With r²SCAN, we obtain for NbMoW2Ru4Co8 [I4mm, #107] (at 2.5 GPa) an a of 5.198 Å, a cell parameter along the c axis of 14.54 Å, a ρ of 12.11 g/cm^3, a mean NN distance of 2.531 Å, a minimum first-shell coordination distance d_min of Nb of 2.545 Å and a longest Nb bond length in the first coordination shell of 2.681 Å.

Calculations on MgZn5Se2Te4 [P3m1, #156] (+2.4% biaxial strain in the (0001) plane) with HSE yield an a of 4.367 Å, a cell parameter along the c axis of 20.82 Å, a ρ of 4.923 g/cm^3, a mean NN distance of 2.604 Å, a minimum first-shell coordination distance d_min of Se of 2.473 Å and a longest Se bond length in the first coordination shell of 2.612 Å.

Calculations on BaCuGa3 [I4mm, #107] (+0.8% biaxial strain in the (001) plane) with r²SCAN yield an a of 4.454 Å, a cell parameter along the c axis of 10.82 Å, a ρ of 6.343 g/cm^3, a mean NN distance of 2.726 Å, a minimum first-shell coordination distance d_min of Cu of 2.545 Å and a longest Cu bond length in the first coordination shell of 2.625 Å.

Calculations on HfRhPb [Pnma, #62] (+0.75% uniaxial strain along [100]) with r²SCAN yield an a of 6.998 Å, a cell parameter along the b axis of 4.259 Å, a cell parameter along the c axis of 8.163 Å, a ρ of 13.34 g/cm^3, a mean NN distance of 2.748 Å and a minimum first-shell coordination distance d_min of Hf of 2.724 Å.

In the lab, BaTiO3 (Amm2) shows a = 3.99, b = 5.669, c = 5.682 Å (diffraction, on the paper's own axes). In the lab, BaTiO3 (perovskite, P4mm) shows a density of 6.02 g/cm³. Calculations on orthorhombic perovskite BaTiO3 with r²SCAN yield an a of 3.963 Å, a cell parameter along the b axis of 5.716 Å, a cell parameter along the c axis of 5.749 Å, a ρ of 5.947 g/cm^3, a mean NN distance of 2.064 Å and a minimum nearest-neighbour distance for Ti of 1.852 Å.

With HSE06+D3, we obtain for TiP2O6F2 [P-3] (at 1 GPa) an a of 5.144 Å, a cell parameter along the c axis of 6.035 Å, a ρ of 2.928 g/cm^3, a mean NN distance of 1.546 Å, a minimum first-shell coordination distance d_min of O of 1.501 Å and a longest O bond length in the first coordination shell of 1.501 Å.

Experiment gives KAuPSe3 (C2/m) a = 12.289, b = 7.21, c = 8.107 Å (single crystal, 298 K, single-crystal X-ray diffraction, on the paper's own axes). Calculations on KAuPSe3 [C2/m, #12] with HSE yield an a of 12.50 Å, a cell parameter along the b axis of 7.383 Å, a cell parameter along the c axis of 8.169 Å, a ρ of 4.866 g/cm^3, a mean NN distance of 2.435 Å and a β (conventional cell) of 114.1 degrees.

Experimentally, unstrained VPt3 (I4/mmm) has a = 3.839 Å (X-ray powder diffraction). Calculations on D022 VPt3 [I4/mmm] (-1% uniaxial strain along [001]) with r²SCAN yield an a of 3.877 Å, a cell parameter along the c axis of 7.832 Å, a ρ of 17.94 g/cm^3, a mean NN distance of 2.742 Å, a minimum first-shell coordination distance d_min of Pt of 2.742 Å and a longest Pt bond length in the first coordination shell of 2.755 Å.

Calculations on Nb6MnAl [Pm-3, #200] with r²SCAN yield an a of 5.120 Å, a ρ of 7.910 g/cm^3 and a mean NN distance of 2.578 Å.

Calculations on W2V2S5Te3 [Pm] (-2.25% biaxial strain in the (100) plane) with r2SCAN+D3(BJ) yield an a of 5.742 Å, a cell parameter along the b axis of 3.213 Å, a cell parameter along the c axis of 12.98 Å, a ρ of 7.027 g/cm^3, a mean NN distance of 2.436 Å and a minimum first-shell coordination distance d_min of V of 2.302 Å.

With HSE, we obtain for Hg3Zn3Se4Te2 [Cm] an a of 15.89 Å, a cell parameter along the b axis of 4.303 Å, a cell parameter along the c axis of 10.27 Å, a ρ of 6.720 g/cm^3, a mean NN distance of 2.561 Å and a β (conventional cell) of 105.7 degrees.

Calculations on Sc4SbTe4 [C2/m, #12] (-1% uniaxial strain along [001]) with r²SCAN yield an a of 13.80 Å, a cell parameter along the b axis of 4.150 Å, a cell parameter along the c axis of 10.09 Å, a ρ of 5.374 g/cm^3, a mean NN distance of 2.910 Å and a minimum first-shell coordination distance d_min of Te of 2.896 Å.

With GGA-PBEsol, we obtain for Co7Ga3 [C2/m, #12] an a of 11.63 Å, a cell parameter along the b axis of 4.030 Å, a cell parameter along the c axis of 4.882 Å, a ρ of 9.291 g/cm^3, a mean NN distance of 2.387 Å and a β (conventional cell) of 103.8 degrees.

Calculations on BaPb2Sc4O9 [R-3m, #166] with r²SCAN yield an a of 5.777 Å, a cell parameter along the c axis of 23.57 Å, a ρ of 6.402 g/cm^3 and a mean NN distance of 2.173 Å.

Calculations on Pu [Fddd, #70] (+3.6% biaxial strain in the (010) plane) with r²SCAN (remark: doubtful) yield an a of 3.744 Å and a cell parameter along the c axis of 7.110 Å.

Experimentally, C9H8INO2S (P-1) has a = 4.313, b = 9.435, c = 13.821 Å (298 K, on the paper's own axes). With r2SCAN+D3(BJ), we obtain for C9H8INO2S [P-1] an a of 4.225 Å, a cell parameter along the b axis of 9.231 Å, a cell parameter along the c axis of 13.62 Å, a ρ of 2.030 g/cm^3, a mean NN distance of 1.244 Å and a minimum first-shell coordination distance d_min of H of 1.088 Å.

With r²SCAN, we obtain for SnGe3Si10 [R3m, #160] (+2% biaxial strain in the (0001) plane) an a of 4.005 Å, a cell parameter along the c axis of 67.19 Å, a ρ of 3.296 g/cm^3, a mean NN distance of 2.396 Å, a minimum first-shell coordination distance d_min of Ge of 2.385 Å and a longest Ge bond length in the first coordination shell of 2.545 Å.

When unstrained C (hexagonal, P63/mmc) is measured, the density is 2.25 g/cm³ (293 K). Calculations on C [R-3m] (-0.5% uniaxial strain along [0001]) with r2SCAN+rVV10 yield an a of 2.455 Å, a cell parameter along the c axis of 20.39 Å, a ρ of 2.248 g/cm^3, a mean NN distance of 1.418 Å, a minimum first-shell coordination distance d_min of C of 1.418 Å and a longest C bond length in the first coordination shell of 1.418 Å.

With r²SCAN, we obtain for ScPtAuCu [Pmmm, #47] (+0.75% biaxial strain in the (001) plane) (remark: doubtful) an a of 3.926 Å and a cell parameter along the c axis of 4.100 Å.

With r2SCAN+D3(BJ), we obtain for W2Mo2S5Te3 [P3m1] (-0.8% uniaxial strain along [11-20]) an a of 3.293 Å, a cell parameter along the c axis of 26.00 Å, a ρ of 7.535 g/cm^3, a mean NN distance of 2.487 Å, a minimum first-shell coordination distance d_min of W of 2.412 Å and a longest W bond length in the first coordination shell of 2.707 Å.

Calculations on Hf4TiAl3 [Fmmm, #69] (+1.5% biaxial strain in the (001) plane) with r²SCAN yield an a of 6.248 Å, a cell parameter along the b axis of 8.049 Å, a cell parameter along the c axis of 12.17 Å, a ρ of 9.145 g/cm^3, a mean NN distance of 2.949 Å and a minimum first-shell coordination distance d_min of Ti of 2.964 Å.

With r²SCAN, we obtain for Hf2Co3Ni4 [C2/m] an a of 4.597 Å, a cell parameter along the b axis of 8.088 Å, a cell parameter along the c axis of 6.315 Å, a ρ of 11.31 g/cm^3, a mean NN distance of 2.419 Å and a β (conventional cell) of 106.0 degrees.

Calculations on Cu4InGaAl2S8 [Amm2, #38] with HSE yield an a of 7.544 Å, a cell parameter along the b axis of 7.539 Å, a cell parameter along the c axis of 10.87 Å, a ρ of 4.024 g/cm^3 and a mean NN distance of 2.295 Å.

With GGA-PBEsol, we obtain for Mn2RuAuSb2 [P-4m2, #115] an a of 4.297 Å, a cell parameter along the c axis of 6.270 Å, a ρ of 9.343 g/cm^3, a mean NN distance of 2.620 Å, a minimum first-shell coordination distance d_min of Sb of 2.593 Å and a longest Sb bond length in the first coordination shell of 3.321 Å.